{"formula": "Ta₄VMo", "sg": "P4/mmm, no. 123", "xc": "DFT-HSE06", "calculated bandgap [eV]": 0.00}
{"formula": "Au3InGaSn", "sg": "P21/m", "case": "neutral Sn vacancy, 24-atom cell", "xc": "DFT-PBEsol", "mean density of states in a window of roughly ±0.4 eV centred on EF [states/eV per atom]": 0.335}
{"formula": "BaSe3", "sg": "Pc", "case": "neutral Se vacancy (site 1 of 3), 32-atom cell", "xc": "DFT-HSE06", "calculated max. energy gap near EF [eV]": 1.591, "calculated gap between the highest occupied and lowest unoccupied levels [eV]": 1.591, "experiment": "undoped BaSe3 (P-421m): band gap = 1.6 eV (powder, optical absorption edge)"}
{"formula": "HfZr₅N₆", "sg": "P6̄m2, no. 187", "xc": "BEEF-vdW", "mean density of states in a window of roughly ±0.4 eV centred on EF [states/eV per atom]": 0.264}
{"formula": "MgPtAgGa", "sg": "F4̄3m, no. 216", "case": "(110) surface plane, slab thickness = 6.7 Å", "xc": "DFT-PBEsol", "remark": "doubtful", "mean density of states in a window of roughly ±0.2 eV centred on EF [states/eV per atom]": 0.342}
{"formula": "IrAsTe", "sg": "Pca2₁, no. 29", "case": "(010) surface plane, slab thickness = 18.5 Å", "xc": "DFT-HSE06", "E_surf [J/m²]": 0.98}
{"formula": "Ni₄ZnO₈", "sg": "R3̄m, no. 166", "case": "Ir_Ni center (site 1 of 2), 1-in-8 replacement", "xc": "DFT-r2SCAN", "remark": "not the ground state; doubtful: the cells may differ in a second way, such as a distortion that only some of them made, so their differences needn't come from the stated change", "mean dopant–neighbour distance over the 6 closest atoms [Å]": 1.980, "relative change in volume per atom [%]": 2.819}
{"formula": "Zr₂PdSi₂", "sg": "Immm, no. 71", "case": "neutral V_Pd center, 35 atoms/cell", "xc": "r2SCAN+SOC", "mean density of states in a window of roughly ±0.4 eV centred on EF [states/eV per atom]": 0.590}